Computed values

In the lab, CdTe (F-43m) shows a thermal conductivity of 6.2 W/(m K).
Task: estimate the PET-OMAD-S (machine-learned potential) result for zinc-blende CdTe (F-43m).
Answer: lattice thermal conductivity at 300 K, averaged over x, y and z 6.908 W/mK and average κL at 300 K (isotopically pure) 7.076 W/mK

Task: estimate the PET-OMAD-S (machine-learned potential) result for InGaAl2N4 (I-4).
Answer: lattice thermal conductivity at 300 K, averaged over x, y and z 50.06 W/mK, lattice contribution to the thermal conductivity normal to the c axis at 300 K 52.18 W/mK, c-axis κ_lat at 300 K 45.82 W/mK and average κL at 300 K (isotopically pure) 51.11 W/mK

Measurements on BP (F-43m) find a thermal conductivity of 4.6 W/(cm K) (zincblende).
Task: estimate the PBEsol result for zinc-blende BP (F-43m).
Answer: lattice thermal conductivity at 300 K, averaged over x, y and z 517.3 W/mK and average κL at 300 K (isotopically pure) 579.1 W/mK

Measurements on CaMg2Sb2 (P-3m1) find a thermal conductivity of 4.55 W/(m K) (polycrystal, 295 K, laser flash).
Q: What does PBEsol give for CaMg2Sb2 (P-3m1)?
A: The lattice thermal conductivity at 300 K, averaged over x, y and z is 4.928 W/mK, the lattice contribution to the thermal conductivity normal to the c axis at 300 K is 4.933 W/mK, the c-axis κ_lat at 300 K is 4.920 W/mK and the average κL at 300 K (isotopically pure) is 4.983 W/mK.

Task: estimate the PBEsol result for rock-salt MgSe.
Answer: lattice thermal conductivity at 300 K, averaged over x, y and z 12.19 W/mK and average κL at 300 K (isotopically pure) 12.56 W/mK

Q: What does PET-MAD-S 1.6 (machine-learned potential) give for KTlO2 (R-3m)?
A: The lattice thermal conductivity at 300 K, averaged over x, y and z is 4.664 W/mK, the lattice contribution to the thermal conductivity normal to the c axis at 300 K is 5.349 W/mK, the c-axis κ_lat at 300 K is 3.293 W/mK and the average κL at 300 K (isotopically pure) is 4.679 W/mK.

Task: estimate the PET-MAD-S 1.6 (machine-learned potential) result for GaAl2P2As (P3m1).
Answer: lattice thermal conductivity at 300 K, averaged over x, y and z 43.34 W/mK, lattice contribution to the thermal conductivity normal to the c axis at 300 K 47.40 W/mK, c-axis κ_lat at 300 K 35.22 W/mK and average κL at 300 K (isotopically pure) 44.01 W/mK

Experiment gives unstrained SiC (β, F-43m) a thermal conductivity of 4.9 W/(cm K).
Task: estimate the PET-MAD-S 1.6 (machine-learned potential) result for β-SiC (-1% uniaxial deformation along [110]).
Answer: lattice thermal conductivity at 300 K, averaged over x, y and z 486.6 W/mK and average κL at 300 K (isotopically pure) 557.0 W/mK

In experiments on unstrained LaAlO3 (R-3c), the thermal conductivity is 9 W/(m K) (295 K) and the thermal conductivity is 0.32 W/(cm K), or 32 W/(m K) (single crystal, substrate at superconducting YBCO bolometer operating temperature).
Task: estimate the PET-OMat-S (machine-learned potential) result for rhombohedral LaAlO3 ((0001) plane strained biaxially by +0.5%).
Answer: lattice thermal conductivity at 300 K, averaged over x, y and z 6.737 W/mK, lattice contribution to the thermal conductivity normal to the c axis at 300 K 6.094 W/mK, c-axis κ_lat at 300 K 8.022 W/mK and average κL at 300 K (isotopically pure) 6.741 W/mK

Task: estimate the PET-OMAD-S (machine-learned potential) result for cubic K2SiF6 (at a pressure of 12 GPa).
Answer: lattice thermal conductivity at 300 K, averaged over x, y and z 4.770 W/mK and average κL at 300 K (isotopically pure) 4.790 W/mK

In the lab, ZnO (P63mc) shows a thermal conductivity of 60 W/(m K) (ceramic, 298 K, 0.5% porosity).
Q: What does PBEsol give for ZnO (F-43m)?
A: The lattice thermal conductivity at 300 K, averaged over x, y and z is 52.20 W/mK and the average κL at 300 K (isotopically pure) is 58.63 W/mK.

Measurements on unstrained SiO2 (quartz, P3121) find a thermal conductivity of 7.8 W/(m K) (polycrystalline average) and a thermal conductivity of 6.2 W/(m K) (in the basal plane). Measurements on unstrained SiO2 (α-quartz, P3121) find a thermal conductivity of 8.8 W/(m K) (single crystal, along c, 350 K).
Task: estimate the PET-OMAD-S (machine-learned potential) result for α-quartz SiO2 (P3121) ((0001) plane strained biaxially by -1.2%).
Answer: lattice thermal conductivity at 300 K, averaged over x, y and z 6.892 W/mK, lattice contribution to the thermal conductivity normal to the c axis at 300 K 5.023 W/mK, c-axis κ_lat at 300 K 10.63 W/mK and average κL at 300 K (isotopically pure) 6.907 W/mK

In experiments on ZnS (sphalerite, F-43m) at ambient pressure, the thermal conductivity is 26.6 W/(m K) (single crystal, 273 K).
Task: estimate the PET-OMAD-S (machine-learned potential) result for sphalerite (ZnS) (at a pressure of 3 GPa).
Answer: lattice thermal conductivity at 300 K, averaged over x, y and z 45.37 W/mK and average κL at 300 K (isotopically pure) 54.12 W/mK

Experiment gives unstrained CdS (greenockite, P63mc) a thermal conductivity of 14 W/(m K) (in the basal plane) and a thermal conductivity of 16 W/(m K) (along c). Experiment gives unstrained CdS (hexagonal, P63mc) a thermal conductivity of 15.9 W/(m K) (single crystal, 298 K).
Q: What does PBEsol give for cubic CdS (F-43m) (+1.2% uniaxial deformation along [111])?
A: The lattice thermal conductivity at 300 K, averaged over x, y and z is 15.78 W/mK, the lattice contribution to the thermal conductivity normal to the c axis at 300 K is 15.48 W/mK, the c-axis κ_lat at 300 K is 16.36 W/mK and the average κL at 300 K (isotopically pure) is 16.59 W/mK.

Experimentally, GeO2 (P42/mnm) has a thermal conductivity of 52.9 W/(m K) (film, 1100 nm, along c, 300 K, time-domain thermoreflectance).
Q: What does PET-OMat-S+D3(BJ) (machine-learned potential) give for GeO2 (I41/amd)?
A: The lattice thermal conductivity at 300 K, averaged over x, y and z is 28.56 W/mK, the lattice contribution to the thermal conductivity normal to the c axis at 300 K is 28.81 W/mK, the c-axis κ_lat at 300 K is 28.06 W/mK and the average κL at 300 K (isotopically pure) is 29.40 W/mK.

Task: estimate the PET-OMat-S (machine-learned potential) result for GaBAs2 (R3m) (-1.5% uniaxial deformation along [0001]).
Answer: lattice thermal conductivity at 300 K, averaged over x, y and z 31.65 W/mK, lattice contribution to the thermal conductivity normal to the c axis at 300 K 31.41 W/mK, c-axis κ_lat at 300 K 32.13 W/mK and average κL at 300 K (isotopically pure) 32.46 W/mK

Task: estimate the PET-OMat-S (machine-learned potential) result for AlBAs2 (P-4m2) (at a pressure of 2 GPa).
Answer: lattice thermal conductivity at 300 K, averaged over x, y and z 82.59 W/mK, lattice contribution to the thermal conductivity normal to the c axis at 300 K 86.90 W/mK, c-axis κ_lat at 300 K 73.98 W/mK and average κL at 300 K (isotopically pure) 83.63 W/mK

Q: What does PET-OMat-S+D3(BJ) (machine-learned potential) give for LiBGeO4 (I-4)?
A: The lattice thermal conductivity at 300 K, averaged over x, y and z is 20.21 W/mK, the lattice contribution to the thermal conductivity normal to the c axis at 300 K is 19.84 W/mK, the c-axis κ_lat at 300 K is 20.96 W/mK and the average κL at 300 K (isotopically pure) is 21.08 W/mK.

Task: estimate the PET-OMat-S (machine-learned potential) result for Ga3NP2 (I-4m2) (-0.75% biaxial strain in the (001) plane).
Answer: lattice thermal conductivity at 300 K, averaged over x, y and z 30.39 W/mK, lattice contribution to the thermal conductivity normal to the c axis at 300 K 31.95 W/mK and average κL at 300 K (isotopically pure) 31.30 W/mK

Q: What does PET-OMAD-S (machine-learned potential) give for AlB3As4 (P-43m)?
A: The lattice thermal conductivity at 300 K, averaged over x, y and z is 87.38 W/mK and the average κL at 300 K (isotopically pure) is 89.28 W/mK.

Task: estimate the PET-OMAD-S (machine-learned potential) result for MgS2 (Pa-3).
Answer: lattice thermal conductivity at 300 K, averaged over x, y and z 9.505 W/mK and average κL at 300 K (isotopically pure) 9.688 W/mK

Q: What does PET-OMat-S (machine-learned potential) give for GaAl3Sb4 (P3m1)?
A: The lattice thermal conductivity at 300 K, averaged over x, y and z is 22.11 W/mK, the lattice contribution to the thermal conductivity normal to the c axis at 300 K is 23.57 W/mK, the c-axis κ_lat at 300 K is 19.20 W/mK and the average κL at 300 K (isotopically pure) is 22.43 W/mK.

In the lab, unstrained CuAlO2 (delafossite, R-3m) shows a thermal conductivity of 3.5 W/(m K) (298 K, bulk material) and a thermal conductivity of 3.5 W/(m K) (298 K).
Q: What does PET-OMat-S (machine-learned potential) give for 3R-CuAlO2 ((0001) plane strained biaxially by -1%)?
A: The lattice thermal conductivity at 300 K, averaged over x, y and z is 56.45 W/mK, the lattice contribution to the thermal conductivity normal to the c axis at 300 K is 50.25 W/mK, the c-axis κ_lat at 300 K is 68.86 W/mK and the average κL at 300 K (isotopically pure) is 57.21 W/mK.

Task: estimate the PBEsol result for rock-salt BaS (Fm-3m) (at a pressure of 1.5 GPa).
Answer: lattice thermal conductivity at 300 K, averaged over x, y and z 8.377 W/mK and average κL at 300 K (isotopically pure) 8.441 W/mK